DFT-r2SCAN gives the (101) surface of V5B6 (Cmmm) a work function φ of 4.66 eV.
Boltzmann equation in the hybrid HSE06 gives PbVO3 (No. 99) (temperature: 300) (remark: without scattering by spins) a direction-averaged lattice thermal conductivity κ_lat at 300 K from the HSE06 phonon BTE of 10.93 W m-1 K-1, a phonon thermal conductivity κph in the direction where it is lowest, from the Boltzmann equation with HSE06 at 300 K of 6.79 W m-1 K-1 and a κph anisotropy ratio (max/min, 300 K, HSE06-BTE) of 1.91.
DFT-r2SCAN predicts that L12 Mn3Ir (Pm-3m) has a heat of formation of -0.36 eV/atom.
DFT-HSE06 predicts that Mn2CrI4Br2 (No. 12) has a calculated smallest direct gap of 2.37 eV.
r2SCAN+rVV10 predicts that Ta3AlC (No. 63) has a density of 13.17 g cm⁻³, a ΔE vs. competing phases of 36 meV per atom, an E_coh of 7.77 eV/atom and an electronic DOS g(EF) of 0.34 per eV per atom.
DFT-HSE06 predicts that Ag2HgSiTe3Se (No. 1) has a calculated smallest direct gap of 1.59 eV.
r2SCAN+rVV10 gives NdTa3O9 (P21/m) a density of 8.33 g cm⁻³ and a ΔE vs. competing phases of -3 meV per atom.
DFT-HSE06 gives Ba3ZnO4 (No. 167) a static k value of 26.8.
DFT-r2SCAN gives a (0 0 1) slab of BaCu2S2 (No. 62) (remark: perhaps lowered by a distortion) an E_surf of 0.64 J m⁻².
DFT-r2SCAN predicts that Na6ZnSn2 (No. 12) has a heat of formation of -0.23 eV/atom.
DFT-r2SCAN predicts that Mn2Ni (No. 62) has a shear elastic modulus of 58 GPa and a Young's modulus of 149 GPa.
Experiment gives Fe4CoSiB2 (alloy, tetragonal Cr5B3 type, I4/mcm) a saturation moment per atom of 0.905 μB (5 K, SQUID magnetometry). DFT-r2SCAN predicts that Fe4CoSiB2 (No. 140) has a max. atomic moment of 2.27 μB, a magnetization of 1.52 T, a Fermi-level spin polarization magnitude of 54 % and a lowest energy among non-FM spin configurations, referenced to FM of 24 meV per magnetic atom.
Meep, on r2SCAN gives IrCu (No. 166) a wire-grid extinction ratio (ER) at λ = 365 nm of 28.2 dB and a wire-grid polarizer transmittance at 365 nm of 69 %.
strained cells' stresses (r2SCAN+rVV10) gives AuGaTeS (No. 9) a longitudinal elastic constant cl (input to AMSET) of 55 GPa.
DFT-r2SCAN gives YTaB4 (No. 191) a heat of formation of -0.79 eV/atom.
DFT-r2SCAN predicts that Mg3Ga2Se6 (No. 5) has a shear elastic modulus of 18 GPa and a Young's modulus of 48 GPa.